DFT results

* InAsO<sub>4</sub> (indium arsenate) [Cmcm]: HSE theoretical band gap E<sub>g</sub> 3.49 eV
* HfTa5O8(PO4)2(P2O7)F3 [P-1]: HSE theoretical band gap E<sub>g</sub> 4.39 eV
* CuMg<sub>3</sub>AlTe<sub>5</sub> [P3m1]: r²SCAN+rVV10 theoretical band gap E<sub>g</sub> 0.27 eV
* Cs<sub>2</sub>SnSe<sub>2</sub>S [C2/m]: r²SCAN+rVV10 theoretical band gap E<sub>g</sub> 2.33 eV
* TaBO<sub>4</sub> (tantalum borate) [I4<sub>1</sub>/amd]: G0W0 with spin-orbit coupling theoretical band gap E<sub>g</sub> 5.63 eV
* Li<sub>17</sub>Si<sub>12</sub> [I-43m]: r²SCAN theoretical band gap E<sub>g</sub> 0.00 eV
* Mg<sub>7</sub>Zn<sub>8</sub>AlOF<sub>31</sub> [Cm]: HSE theoretical band gap E<sub>g</sub> 4.95 eV
* Sb<sub>2</sub>O<sub>3</sub> (antimony(III) oxide) [P-3m1]: HSE theoretical band gap E<sub>g</sub> 3.67 eV; vs observed: Sb2O3 (senarmontite, Fd-3m): band gap 4.2 eV
* B4AsP3 [P3m1]: HSE06 with spin-orbit coupling theoretical band gap E<sub>g</sub> 1.43 eV
* W<sub>2</sub>Si<sub>2</sub>SeS<sub>7</sub> [Pc]: HSE06+D3 theoretical band gap E<sub>g</sub> 2.43 eV
* Sr<sub>2</sub>Cd<sub>2</sub>As<sub>3</sub> [C2/m]: HSE06 with spin-orbit coupling theoretical band gap E<sub>g</sub> 0.77 eV
* LiGaSe2 [Pna21]: HSE theoretical band gap E<sub>g</sub> 3.26 eV; vs observed: band gap 3.13 eV (295 K, optical transmittance)
* MgSc8In22TcS48 [R3]: HSE theoretical band gap E<sub>g</sub> 2.03 eV
* LaCo<sub>2</sub>Al<sub>2</sub> [I4/mmm]: r²SCAN theoretical band gap E<sub>g</sub> 0.00 eV
* Mg7Ni4V4O17 [P-1]: HSE theoretical band gap E<sub>g</sub> 2.89 eV
* Ni<sub>3</sub>InN [Cmcm]: r²SCAN theoretical band gap E<sub>g</sub> 0.00 eV
* Li<sub>2</sub>BaSi [Pmmn]: HSE theoretical band gap E<sub>g</sub> 0.00 eV
* Ta<sub>4</sub>Mo<sub>3</sub>Os [Pmmm]: r²SCAN theoretical band gap E<sub>g</sub> 0.00 eV
* Ca<sub>5</sub>Mg<sub>4</sub>N<sub>6</sub> [C2/m]: DD-RSH-CAM theoretical band gap E<sub>g</sub> 3.25 eV
* Ca<sub>3</sub>As<sub>2</sub>S<sub>6</sub> [P-1]: HSE theoretical band gap E<sub>g</sub> 2.79 eV
* NaLi2TaSi4O12 [P21]: r²SCAN theoretical band gap E<sub>g</sub> 5.43 eV
* Sr<sub>5</sub>Cr<sub>2</sub>O<sub>7</sub> [Immm]: HSE theoretical band gap E<sub>g</sub> 2.46 eV
* Al<sub>7</sub>TiV<sub>7</sub>BO<sub>28</sub> [P1]: r²SCANh theoretical band gap E<sub>g</sub> 1.69 eV
* Ac2HfSe5 [Pnma]: HSE theoretical band gap E<sub>g</sub> 1.73 eV